Simulation summary

Y6LuGaO (F-43m) was studied in MS1, where its formation enthalpy equals -0.71 eV per atom.
Within r²SCAN, monoclinic Y₄CuIn (P2₁/m) is found to have a formation enthalpy of -0.31 eV per atom.
Within PET-OMAD-S (machine-learned potential), monoclinic SrCa₃Ru₂Ga₂ (Cm) is found to have a formation enthalpy of -0.21 eV per atom.
orthorhombic KLi₂Sb (Pmmn) was studied in LDA, where its formation enthalpy equals -0.63 eV per atom.
orthorhombic Ag₆Au₂Al (Immm) was studied in r²SCAN+SOC, where its formation enthalpy equals -0.08 eV per atom.
Within HSE06, tetragonal Mn₂CoNi (I4̄m2) (remark: doubtful: it includes the strain energy of another functional's geometry) is found to have a formation enthalpy of 0.26 eV per atom.
orthorhombic PdGeS (Pca2₁) was studied in r²SCAN, where its formation enthalpy equals -0.50 eV per atom.
L12 Pt3Sn (Pm-3m) was studied in LDA (remark: doubtful: it includes the strain energy of another functional's geometry), where its formation enthalpy equals -0.39 eV per atom. When it is measured, the formation enthalpy is -200 kJ/mol (give or take 0.022, at 298 K, by direct calorimetry).
orthorhombic ZrSbSe (Immm) was studied in PBEsol, where its formation enthalpy equals -0.98 eV per atom.
trigonal Rh₂Au₃Zn₄ (P3̄m1) was studied in HSE06 (remark: doubtful: it includes the strain energy of another functional's geometry), where its formation enthalpy equals -0.36 eV per atom.
tetragonal Cu₂CdO₄ (I4₁/a) was studied in PBEsol+D3(BJ) (remark: doubtful: it includes the strain energy of another functional's geometry), where its formation enthalpy equals -0.73 eV per atom.
orthorhombic Ca₃MgAg₂Tl₆Al₃ (F222) was studied in r²SCAN, where its formation enthalpy equals -0.13 eV per atom.